- NbMo (space group Pm-3m), on the lattice of WMo: r²SCAN calculated electronic band gap 0.00 eV
- Cs2LiLuCl6 (space group R-3m, #166): SevenNet-l3i5 (machine-learned potential) Hill shear modulus 7.61 GPa, VRH Young's modulus 19.83 GPa, single-crystal elastic constant C11 27.33 GPa, single-crystal elastic constant C12 11.82 GPa, single-crystal elastic constant C13 9.66 GPa, single-crystal elastic constant C33 34.69 GPa
- WSn3O8 (space group Pmmm, #47), +1% biaxial strain in the (100) plane: r²SCAN average DOS within approximately ±0.4 eV of the Fermi level 0.293 states/eV per atom
- α-Zn3V2O8, +1.6% biaxial strain in the (100) plane: r²SCAN hole effective mass (harmonic mean over directions) 1.531 m0, E_strain 3.754 meV atom⁻¹, average in-plane normal stress (+ tensile, − compressive) 3.612 GPa
- SnGeTe2 (space group Pmn21), +1.6% biaxial strain in the (010) plane: optB88-vdW volume 33.4 Å3/atom
- ordered GeS0.25Se0.75 (space group P-1, #2): rev-vdW-DF2 me* 0.24 m0
- hexagonal close-packed Nb: PET-MAD-S 1.6 (machine-learned potential) volume 18.7 Å3/atom; vs observed: Nb (Im-3m): volume 17.98 Å³/atom (diffraction)
- HgAu2N (space group P4/mmm, #123): GGA-PBEsol ΔEf 0.84 eV/atom
- Sn2NiB2O6 (space group P2_1/c, #14): r²SCAN maximum spin magnetic moment on a single atom 1.680 μ_B
- SnPbGe2Se4 (space group Pm, #6), +1.5% biaxial strain in the (001) plane: HSE03 calculated electronic band gap 0.98 eV
- InGa5Se4S2 (space group Cm, #8), +3.6% biaxial strain in the (100) plane, other dimensions held: PBE+D3 me* 0.12 m0
- Ni2InSb (space group P2_1, #4): LDA ΔEf 0.04 eV/atom
- NiCuAl2 (space group P4/mmm, #123), +1% biaxial strain in the (001) plane: MACE-MPA-0 (machine-learned potential) E_strain 0.649 meV atom⁻¹, average in-plane normal stress (+ tensile, − compressive) 0.855 GPa
- tetrataenite (NiFe): vdW-DF-C09 magnetization M 1.63 μB per atom; vs observed: NiFe (alloy, Fm-3m): saturation moment per atom 1.64 μB (magnetic induction)
- TaMoCo6 (space group P4/mmm, #123), at 10 GPa: PET-OMat-S (machine-learned potential) volume 11.3 Å3/atom
- cubic WO3, -2% biaxial strain in the (110) plane: PET-OMAD-S (machine-learned potential) softest optical mode frequency at q = 0 (negative if unstable) -223.6 cm^-1
- Na4PNI2 (space group P3m1, #156): PET-MAD-S 1.6 (machine-learned potential) ΔEf -0.85 eV/atom
- alumotantite (AlTaO4), +0.5% biaxial strain in the (001) plane: GGA-PBEsol me* 0.87 m0
- ScGaS3 (space group P3m1), at 1 GPa: GW (G₀W₀@PBEsol) calculated lowest direct band-gap energy E_dir 2.473 eV
- ZrGeSi2O8 (space group P2/m, #10): MACE-MPA-0+D3(BJ) (machine-learned potential) ΔEf -2.70 eV/atom
- ordered Ge0.25Si0.75O2 (space group Immm, #71), -1.5% biaxial strain in the (010) plane: GGA-PBEsol softest optical mode frequency at q = 0 (negative if unstable) 187.5 cm^-1
- Ca2ZrTiO6 (space group P4/mmm, #123), on the lattice of Sr2ZrTiO6: GGA-PBE calculated lowest direct band-gap energy E_dir 2.399 eV
- Pb2GeSiO8 (space group Cmm2, #35), +1% biaxial strain in the (010) plane: GGA-PBEsol E_strain 3.306 meV atom⁻¹, average in-plane normal stress (+ tensile, − compressive) 4.638 GPa
- rock-salt InAs (space group Fm-3m, #225): GGA-PBE average DOS within approximately ±0.2 eV of the Fermi level 0.607 states/eV per atom, average Fermi velocity 8.019 10⁵ m/s, Hill shear modulus 25.11 GPa, VRH Young's modulus 66.34 GPa, ΔE relative to the ZB phase 195.8 meV atom⁻¹, νH 0.321; vs observed: InAs (F-43m): shear modulus 29.5 GPa (isotropic average of measured elastic constants), Young's modulus 74 GPa, Poisson's ratio 0.3
- ordered W0.5Mo0.5O3 (space group Pm, #6): revPBE (remark: doubtful) hole effective mass (harmonic mean over directions) 1.734 m0
- alpha-Ge3N4, at 16 GPa: GGA-PBEsol volume 11.5 Å3/atom
- Cu2Cd5 (space group P6_3/mmc, #194), -0.75% uniaxial strain along [0001]: SevenNet-l3i5 (machine-learned potential) volume 19.0 Å3/atom
- HfZr3CN3 (space group Amm2, #38): r²SCAN ΔEf -1.76 eV/atom
- YTi2Si2 (space group P-3m1, #164): PET-OMat-S (machine-learned potential) Hill shear modulus 29.03 GPa, VRH Young's modulus 77.59 GPa, single-crystal elastic constant C11 102.6 GPa, single-crystal elastic constant C12 71.71 GPa, single-crystal elastic constant C13 55.26 GPa, single-crystal elastic constant C33 145.7 GPa
- CsPbIF2 (space group P4/mmm): r²SCAN+D3(BJ) ΔEf -2.10 eV/atom
- RuIrNiCu (space group Pmm2): PET-OMat-S (machine-learned potential) volume 12.9 Å3/atom
- Al2BN3 (space group P3m1, #156), at 6 GPa: HSE06@PBE calculated electronic band gap 5.79 eV